Simulation summary

| compound | space group | case | experiment | theory | remark | result |
|---|---|---|---|---|---|---|
| Ca2GeO4 | Ama2, orthorhombic | in the unit cell of Sr2GeO4 | - | DD-RSH-CAM | - | calculated bandgap energy 6.28 eV |
| LaBiO4 | C2/c, monoclinic | [010] axis strained uniaxially by +1% | - | HSE06 hybrid DFT | - | calculated direct band gap 2.662 eV; E(ε) − E(0) 0.352 meV atom⁻¹; uniaxial tensile stress (negative in compression) 1.153 GPa |
| Sc2AuAl3 | P3m1, trigonal | - | - | r2SCAN meta-GGA | - | density of states within about 0.2 eV of the Fermi energy 0.463 states/eV per atom |
| VC | P-6m2, hexagonal | - | VC (face-centred cubic, Fm-3m): density 5.77 g/cm³ | DFT (PBEsol) | - | density 5.785 g/cc; mean nearest-neighbour distance 2.093 Å; unit-cell parameter a 2.806 Å; cell parameter along the c axis 2.651 Å; mean bond length between the V site and its 6 nearest neighbours 2.093 Å |
| Na2PbF2I4 | I4/mmm, tetragonal | - | - | r2SCAN meta-GGA | - | mean atomic volume 31.5 A^3/atom |
| CdIn3Ir4Rh4Al4 | P-43m, cubic | - | - | SOGGA | - | mean atomic volume 14.8 A^3/atom |
| NaBa4Ta3O12 | Im-3m | +3% shear strain between [110] and [001] | - | HSEsol+SOC | doubtful: the result may have an error that comes from the set-up or the analysis | reciprocal of the direction-averaged inverse hole effective mass 0.913 m_0 |
| Co2Pt3Ni2 | I4mm | +2.4% uniaxial strain along [110], other dimensions held | - | SOGGA | - | magnetization M 0.86 μB/atom |
| Ta4Pd | I4/m, tetragonal | at 2.5 gigapascals | - | DFT (PBEsol) | - | mean atomic volume 16.9 A^3/atom |
| NaScTe2 | R-3m, rhombohedral | - | band gap 1.2 eV (powder, optical absorption) | HSE06 hybrid DFT | - | calculated bandgap energy 1.44 eV |
| ScIrNiGa | P63mc, hexagonal | - | - | HSE06 hybrid DFT | - | density of states within about 0.2 eV of the Fermi energy 0.356 states/eV per atom |
| Sc3Ga | Pm-3m, cubic | - | - | SevenNet-0 (machine-learned potential) | without LO-TO splitting | highest Γ-point phonon frequency 199 cm^-1 |